Computed values

We ran RPBE on wurtzite HgTe (P63mc, #186) and found that its volume is 38.5 Å3/atom. As measured, HgTe (F-43m) has a volume of 33.50 Å³/atom (diffraction).
When SrGa2 (P6/mmm) is calculated with DFT-LDA, the calculated energy band gap is 0.00 eV.
We ran DFT (PBEsol) on In2GaAl3N6 (Cm, #8) (-0.75% (001) biaxial strain) and found that its calculated Eg^dir is 1.688 eV.
When HfWO5 (Pmn21, #31) (uniaxially strained by -1.5% along [001], zero transverse strain) is calculated with DFT (PBE), the calculated Eg^dir is 0.909 eV.
When CuMnO2 (P-1, #2) (external pressure of 4.5 GPa) is calculated with MACE-MPA-0 (machine-learned potential), the volume is 11.8 Å3/atom. In experiments on CuMnO2 (C2/m) at ambient pressure, the volume is 11.38 Å³/atom (diffraction).
We ran DFT (PBE) on YScO3 (P2/m, #10) (-1% (001) biaxial strain) and found that its maximum distance from O to its first-shell neighbors is 2.868 Å and its lattice strain perpendicular to the (001) planes is 1.156 %.
When Li2HgGeO4 (C2221, #20) (+3% strain applied along the [010] axis) is calculated with DFT (PBEsol), the maximum distance from Hg to its first-shell neighbors is 2.290 Å and the average Poisson strain is -0.981 %.
When MnNbAs2 (P-3m1, #164) (+1% (0001) biaxial strain) is calculated with PW91, the D(E) averaged from about 0.2 eV below to about 0.2 eV above EF is 0.669 states/eV per atom, the average Fermi velocity is 2.989 10⁵ m/s, the spin polarisation in the vicinity of the Fermi level is -25.55 % and the maximum site-projected spin moment is 2.294 μ_B.
We ran DFT (PBE) on VAg3 (Pm-3m, #221) and found that its net spin moment is 0.90 μB/atom.
We ran DFT (PBEsol) on ThIrAl (P-62m) and found that its heat of formation is -0.93 eV atom⁻¹.
When Sc2NF2Br (P-6m2, #187) is calculated with PET-MAD-S 1.6 (machine-learned potential), the polycrystalline shear modulus in the Voigt-Reuss-Hill approximation is 48.42 GPa, the Young's modulus E in the Hill approximation is 126.0 GPa, the c11 is 228.0 GPa, the c12 is 107.6 GPa, the c13 is 37.80 GPa and the c33 is 164.3 GPa.
When ReMoO6 (P4mm, #99) (+3% strain applied along the [100] axis) is calculated with DFT (PBEsol), the calculated energy band gap is 0.00 eV.
When SnSi7 (P-43m) is calculated with GFN1-xTB (tight binding), the volume is 23.0 Å3/atom.
We ran SevenNet-0 (machine-learned potential) on YSc2InN4 (P4/mmm, #123) and found that its volume is 12.8 Å3/atom.
When In3GaSbAs3 (R3m, #160) (+1% (0001) biaxial strain) is calculated with r2SCAN+D3(BJ) (remark: doubtful: so small a gap may close between the k-points), the calculated energy band gap is 0.08 eV.
When Sb5GaN4As2 (P31m, #157) is calculated with SevenNet-0 (machine-learned potential), the frequency of the lowest Γ-point optical mode (negative values denote imaginary frequencies) is -35.87 cm-1.
We ran DFT (PBE) on anti-NiAs-type NbN and found that its volume is 10.7 Å3/atom. Experiment gives it a volume of 10.55 Å³/atom (diffraction).
We ran DFT (PBEsol) on InGaAl2O6 (R3, #146) and found that its calculated energy band gap is 2.89 eV.
When TiAlSb2 (P-4m2) is calculated with SevenNet-l3i5 (machine-learned potential), the polycrystalline shear modulus in the Voigt-Reuss-Hill approximation is 9.24 GPa, the Young's modulus E in the Hill approximation is 26.05 GPa, the c11 is 55.32 GPa, the c12 is 36.90 GPa, the c13 is 49.15 GPa and the c33 is 70.67 GPa.
When double perovskite Ba2CaOsO6 (external pressure of 3 GPa) is calculated with DFT (PBE), the D(E) averaged from about 0.2 eV below to about 0.2 eV above EF is 0.464 states/eV per atom, the spin polarisation in the vicinity of the Fermi level is 76.48 % and the maximum site-projected spin moment is 1.214 μ_B.
When MnFe2 (P-3m1, #164) ((0001) plane strained biaxially by -4.5%, remaining dimensions unchanged) is calculated with r2SCAN meta-GGA, the frequency of the lowest Γ-point optical mode (negative values denote imaginary frequencies) is 169.2 cm-1.
We ran PBEsol+U on YV2CoH6 (Amm2, #38) (using the ScV2CoH6 cell parameters) and found that its calculated energy band gap is 0.00 eV.
When HfCoPtSi2 (I-4m2, #119) is calculated with DFT (PBEsol), the volume is 14.3 Å3/atom.
We ran r2SCAN meta-GGA on CuPt-ordered GaAs0.5Sb0.5 (-2.25% (0001) biaxial strain) and found that its D(E) averaged from about 0.2 eV below to about 0.2 eV above EF is 0.009 states/eV per atom, its total energy per atom referenced to zero strain is 12.31 meV/atom and its mean biaxial stress (tension positive) is -3.445 GPa.
When SC16 GaAs (-1.5% (111) biaxial strain) is calculated with GFN1-xTB (tight binding), the volume is 21.6 Å3/atom. In the lab, unstrained GaAs (F-43m) shows a volume of 22.59 Å³/atom (diffraction).
We ran SevenNet-l3i5 (machine-learned potential) on K2Sr8Si3S5 (Fmm2, #42) (external pressure of 0.5 GPa) and found that its volume is 29.3 Å3/atom.
We ran DFT (PBEsol) on hcp Li (P63/mmc, #194) (+3.6% (11-20) biaxial strain) and found that its D(E) averaged from about 0.2 eV below to about 0.2 eV above EF is 0.494 states/eV per atom, its average Fermi velocity is 7.968 10⁵ m/s, its total energy per atom referenced to zero strain is 4.063 meV/atom and its mean biaxial stress (tension positive) is 0.859 GPa.
We ran MACE-MPA-0 (machine-learned potential) on Ge2Ga2O5 (P-3m1, #164) (remark: doubtful: it includes the strain energy of another functional's geometry) and found that its heat of formation is -1.32 eV atom⁻¹.
We ran AM05 on CsLiMoO4 (F-43m, #216) and found that its frequency of the lowest Γ-point optical mode (negative values denote imaginary frequencies) is -84.60 cm-1.
We ran DFT (PBEsol) on Ga2AlN3 (P3m1) (-1% uniaxial strain along [11-20]) and found that its volume is 11.0 Å3/atom.
We ran PET-OMat-S (machine-learned potential) on ordered AlP0.5Sb0.5 (R3m, #160) (remark: without LO-TO splitting) and found that its highest Γ-point phonon frequency is 405 cm-1.
When Cu2SbI (P3m1, #156) is calculated with PBE+D4, the volume is 25.6 Å3/atom.